Simulation summary

The (100) surface of WMo2 (Fmmm) (6.3 Å film) was studied in DFT (r2SCAN), where its work function Φ equals 3.95 eV.
Within DFT-PBEsol, the (001) surface of FeB-type TiSi (Pnma) (7.5 Å film) is found to have a work function Φ of 4.12 eV.
A (001) film of WMo (about 10 Å thick ({211} on the underlying cubic axes), with V for the outermost W) was studied in DFT (r2SCAN), where its work function Φ equals 3.91 eV.
Within DFT-PBEsol, the (0 0 1) surface plane of monoclinic Cr₃Se₄ (film 11.4 angstroms in thickness) is found to have a work function Φ of 4.82 eV.
The (11-20) surface of CoPd (P-6m2) (9.3 Å film) was studied in DFT-PBEsol, where its work function Φ equals 4.60 eV.
Within DFT-PBEsol, the (112̄0) surface plane of Bi-I (film 9.2 angstroms in thickness) is found to have a work function Φ of 3.92 eV. Experiment gives Bi (R-3m) a work function of 4.25 eV (photoelectric).
The (1 0 0) surface plane of η2-CuAl (No. 12) (film 8.9 angstroms in thickness) was studied in DFT (r2SCAN), where its work function Φ equals 4.04 eV.
The (0 0 1) surface plane of FeNi (No. 51) (film 8.6 angstroms in thickness) was studied in DFT (r2SCAN), where its work function Φ equals 4.60 eV.
A substitutional Sb impurity at the Ge site in a sheet of GeSc₂Te₄ (1-in-4 replacement) was studied in DFT (LDA), where its work function Φ equals 4.78 eV.
Within DFT-PBE, the (1 0 0) surface plane of IrLaSi₃ (No. 107) (film 6.4 angstroms in thickness) is found to have a work function Φ of 3.99 eV.
As substituting for Pb (next to 1 C) in a sheet of Pb3Si2C3 (8.33% As) was studied in DFT-PBEsol (remark: doubtful), where its work function Φ equals 3.93 eV.
A two-dimensional (2D) nanosheet of AlCuPBr (No. 160) (4 layers thick) was studied in rev-vdW-DF2 (remark: doubtful), where its work function Φ equals 4.62 eV.
Within WC, the (0 0 1) surface plane of rock salt TiC (No. 225) (film 8.6 angstroms in thickness) is found to have a work function Φ of 4.47 eV. Experiment gives the (001) surface of TiC (Fm-3m) a work function of 3.8 eV ((001) face, experiment quoted from Oshima et al.).
The (101̄0) surface plane of GaSe (No. 194) (film 6.5 angstroms in thickness) was studied in revPBE+D3(BJ), where its work function Φ equals 4.68 eV. In experiments on GaSe (P-6m2), the work function is 5.2 eV (ultraviolet photoemission in ultrahigh vacuum).
Within DFT-PBEsol, the (1 1 1) surface plane of ZnAg₃ (No. 221) (film 6.9 angstroms in thickness) is found to have a work function Φ of 4.52 eV.
The (112̄0) surface plane of PtRu (No. 187) (film 5.5 angstroms in thickness) was studied in DFT-PBEsol, where its work function Φ equals 5.01 eV.
Within DFT-PBE, the (0 1 0) surface plane of SnCu₂S₃ (No. 9) (film 11.4 angstroms in thickness) is found to have a work function Φ of 4.99 eV.
The (0 1 0) surface plane of IrWO₄ (No. 65) (film 6.8 angstroms in thickness) was studied in WC, where its work function Φ equals 5.74 eV.
Within DFT (r2SCAN), the (1 0 0) surface plane of NiCo₂Si₆ (No. 139) (film 7.5 angstroms in thickness) is found to have a work function Φ of 5.11 eV.
The (1 0 0) surface plane of Be₂CaGe₂ (No. 129) (film 4.0 angstroms in thickness) was studied in DFT (LDA), where its work function Φ equals 3.87 eV.
The (0 0 1) surface plane of NiLiO₂ (No. 141) (film 6.2 angstroms in thickness) was studied in DFT-PBE, where its work function Φ equals 4.97 eV.
The (11-20) surface of CoAl3 (R-3m) (4.2 Å film) was studied in DFT (r2SCAN), where its work function Φ equals 4.21 eV.
The (11-20) surface of PtAu (P-6m2) (7.0 Å film) was studied in WC, where its work function Φ equals 5.19 eV.
Within DFT-PBE, the (010) surface of FeB-type HfSi (Pnma) (5.6 Å film) is found to have a work function Φ of 3.95 eV.